DFT results

compound	space group	case	lab value	theory	remark	result
SeS	No. 1	-	-	HSE06+D3	-	longest Se–neighbour distance in the first coordination sphere 2.345 angstrom
Mn2CuCoSe4	P-42m	-	-	PBEsol	doubtful	lattice parameter a 5.506 angstrom; c-axis lattice parameter 5.578 angstrom; density ρ 5.384 g/cm3; mean nearest-neighbour distance 2.381 angstrom
WRh	No. 38	on the lattice of CrRh	-	PBEsol	-	mean nearest-neighbour distance 2.534 angstrom; mean distance between the W site and its first-shell neighbors 2.596 angstrom
AgInS2	P-4m2	-	AgInS2 (chalcopyrite, I-42d): density = 4.97 g/cm³	r2SCAN	-	density ρ 4.856 g/cm3; mean nearest-neighbour distance 2.503 angstrom
ordered Cd₀.₅Zn₀.₅Te	No. 160	-1% biaxial strain in the (0001) plane	-	vdW-DF-cx+U	-	cell volume per atom 31 Å³ per atom
Sn₂GeC	No. 122	-	-	SevenNet-0 (machine-learned potential)	-	lowest optical-branch frequency at the BZ center (negative for an imaginary mode) 60.29 cm⁻¹
CaGaGe	No. 194	-	a = 4.225, c = 17.315 Å (diffraction)	PBEsol	-	density ρ 4.661 g/cm3; mean nearest-neighbour distance 2.696 angstrom; lattice parameter a 4.227 angstrom; c-axis lattice parameter 16.80 angstrom; Ge-site bond length averaged over the 3 nearest neighbours 2.544 angstrom
Cr₇S₈	No. 12	on the lattice of Cr7Se8	-	PBEsol	-	calculated energy band gap 0.0 eV